r²SCAN gives GaPbO3 (P-31m) a formation energy per atom of -1.42 eV per atom.

r²SCAN gives ScAlN2 (Pmn21) a volume of 12.3 A^3/atom.

r²SCAN predicts that Ca3MgO4 (Cmmm) has an a of 6.602 angstrom, a lattice constant b of 9.329 angstrom, a c-axis length of 3.302 angstrom, a calculated density of 3.406 g/cm3, an average nearest-neighbour interatomic distance of 2.299 angstrom and an average distance d_avg from Ca to the 6 nearest atoms of 2.357 angstrom.

PBEsol+U predicts that Al3GdLa2Te6 (P1) has a magnetic moment of 0.58 μB per atom.

r²SCAN gives AgCsMgTe2 (I-4m2) (uniaxial strain ∥ [100]: +1.5%) a c-axis length of 15.91 angstrom, a calculated density of 5.045 g/cm3, an average nearest-neighbour interatomic distance of 3.089 angstrom, a minimum first-shell coordination distance d_min of Te of 2.860 angstrom, a first-shell Te bond distance (max.) of 2.874 angstrom and a strain averaged over the two transverse directions of -0.331 %.

PBEsol+D3(BJ)-ATM predicts that Rb2SeCl4IBr (I4mm) has a volume of 28.7 A^3/atom.

HSE06 gives WPt2 (I4/mmm) (on the lattice of TaPt2) a frequency of the lowest Γ-point optical mode (negative values denote imaginary frequencies) of 15.12 1/cm.

r²SCAN+D3(BJ) gives TiMoS2Te2 (P3m1) (+1.5% shear strain between [11-20] and [0001]) (remark: without LO-TO splitting) a highest Γ-point phonon frequency of 402 1/cm.

PET-MAD-S 1.6 (machine-learned potential) predicts that Y2O2Te (I4/mmm) has an average κ_L at 300 K of 11.43 W m⁻¹ K⁻¹, a phonon thermal conductivity perpendicular to the c-axis at 300 K of 14.14 W m⁻¹ K⁻¹, a c-axis phonon thermal conductivity κ_ph at T = 300 K of 5.987 W m⁻¹ K⁻¹ and a directionally averaged lattice thermal conductivity at 300 K without isotope scattering of 11.67 W m⁻¹ K⁻¹.

PET-MAD-S 1.6 (machine-learned potential) predicts that C2InSSc4 (P-6m2) has a G_Hill of 66.60 GPa, an isotropic Young's modulus in the Voigt–Reuss–Hill (VRH) scheme of 159.1 GPa, an elastic modulus C11 of 186.5 GPa, an elastic modulus C12 of 42.87 GPa, an elastic modulus C13 of 33.76 GPa and an elastic modulus C33 of 188.2 GPa.

GGA-PBEsol predicts that Bi7Hg4Sb (P3m1) has a calculated electronic band gap of 0.00 eV.

SCAN gives TeS2 (P-3m1) (-3% biaxial strain in the (0001) plane) a calculated smallest direct gap of 0.675 eV.

vdW-DF3-opt2 predicts that Al2Ca3Te6 (R3) (-3% (0001) biaxial strain) has a calculated electronic band gap of 1.31 eV.

GGA-PBEsol gives NSn2Y4 (I4/mmm) a formation energy per atom of -1.09 eV per atom.

HSE06 gives AgZn2Zr (Fm-3m) (remark: without LO-TO splitting) a highest Γ-point phonon frequency of 211 1/cm.

HISS predicts that NbNi3 (Pm-3n) has a calculated electronic band gap of 0.00 eV.

GGA-PBEsol gives CHfNV (P-6m2) a calculated electronic band gap of 0.00 eV.

r²SCAN+rVV10 gives AgIn3Ni (P3m1) a volume of 19.5 A^3/atom.

GGA-PBEsol predicts that MgS (R3m) (remark: without LO-TO splitting) has a highest Γ-point phonon frequency of 371 1/cm. Experimentally, MgS (Fm-3m) has a highest zone-centre phonon of 240 cm⁻¹ (infrared spectroscopy).

HSE06+D3 gives O2Sn (Ibam) (6 GPa) a volume of 13.1 A^3/atom. When O2Sn (P42/mnm) at ambient pressure is measured, the volume is 11.91 Å³/atom (diffraction).

r²SCAN gives Ag2O4SiZn (Pc) (-1.5% (001) biaxial strain) a strain energy per atom of 1.922 meV atom⁻¹ and a direction-averaged in-plane stress σ_ip (positive for tension) of -1.557 GPa.

GGA-PBEsol gives Ge2TaTi2Zr (P4mm) a formation energy per atom of -0.65 eV per atom.

GGA-PBEsol predicts that Ge4Si3Ta (R3m) has a frequency of the lowest Γ-point optical mode (negative values denote imaginary frequencies) of -30.26 1/cm.

GGA-PBEsol predicts that Sc2Se2Te (Immm) (+1% (100) biaxial strain) has a volume of 26.2 A^3/atom.

vdW-DF2 predicts that CsHSe (I4mm) has a conduction-band effective mass of 0.35 m_e.

GW (G₀W₀@r²SCAN) predicts that Cu2S4SnZn (I-4) has a calculated electronic band gap of 0.85 eV.

r²SCAN predicts that LiMg (P-6m2) has a ρλ along the c-axis of 12.86 10⁻¹⁶ Ω m².

LDA gives Ba2CdO6Se (Fm-3m) a formation energy per atom of -2.06 eV per atom.

r²SCAN gives CsScTe2 (P63/mmc) an ε(0) of 13.9.

MACE-MPA-0 (machine-learned potential) gives YPtAu2 (I4/mmm) a G_Hill of 41.21 GPa, an isotropic Young's modulus in the Voigt–Reuss–Hill (VRH) scheme of 111.5 GPa, an elastic modulus C11 of 167.6 GPa, an elastic modulus C12 of 105.9 GPa, an elastic modulus C13 of 105.4 GPa and an elastic modulus C33 of 171.8 GPa.

r²SCAN predicts that AsInO4 (C222_1) has an ε(0) of 7.2.

rVV10 predicts that CoI3 (R-3) (6 GPa) has a frequency of the lowest Γ-point optical mode (negative values denote imaginary frequencies) of 71.73 1/cm.